DFT results

| Crystal | Symmetry | Case | Functional | Remark | Result | experiment |
|---|---|---|---|---|---|---|
| Ni$_{5}$Cu$_{7}$(01-13) | P-3m1, no. 164 | - | r2SCAN | - | surface energy 1.86 J/m2 | - |
| Y3AsSe2 | Immm | - | r²SCAN+rVV10 | - | volume 23.9 Å³/atom | - |
| YPdPb | P-62m, no. 189 | - | BEEF-vdW | - | density 9.43 g/cm³; states at Fermi level 0.40 per eV per atom | - |
| Aurivillius-phase BaBi$_{2}$Ta$_{2}$O$_{9}$ | I4/mmm, no. 139 | - | r2SCAN | - | volume 13.7 Å³/atom | volume 14.09 Å³/atom (diffraction) |
| CaAu6 | C2/c | (100) surface | r2SCAN | - | work function 3.62 eV | - |
| Tc$_{3}$Fe$_{13}$(111) | Amm2, no. 38 | - | r2SCAN | - | surface energy 2.57 J/m2 | - |
| BaCaFeF$_{7}$ | P2$_{1}$/c, no. 14 | - | r²SCAN+U | - | bulk modulus 56 GPa | - |
| LiGe$_{2}$N$_{3}$ | Cmc2$_{1}$, no. 36 | - | r2SCAN | - | volume 11.1 Å³/atom | - |
| ordered Ga$_{0.5}$Al$_{0.5}$Sb | P-4m2, no. 115 | $\mathrm{F_{i}}$ center | the study of a defect (r²SCAN+rVV10, against HSE06's band edges) | - | defect's formation energy in mid-gap, under the growth that favours it 1.58 eV; interstitial's formation energy in mid-gap, from its element -3.47 eV | - |
| Pd$_{5}$S$_{8}$ | F-43m, no. 216 | - | r2SCAN | - | bulk modulus 78 GPa | - |
| monoclinic KGdW$_{2}$O$_{8}$ | - | - | HSE06 | - | calculated band gap 5.23 eV | band gap 4.05 eV |
| YHf$_{2}$N$_{3}$(10-12) | P-3m1, no. 164 | - | the study of a molecule's splitting in DFT (r²SCAN, on a path from the gas that only a learned potential relaxed) | on (10−12) | barrier to splitting gaseous H2O in r2SCAN 0.00 eV | - |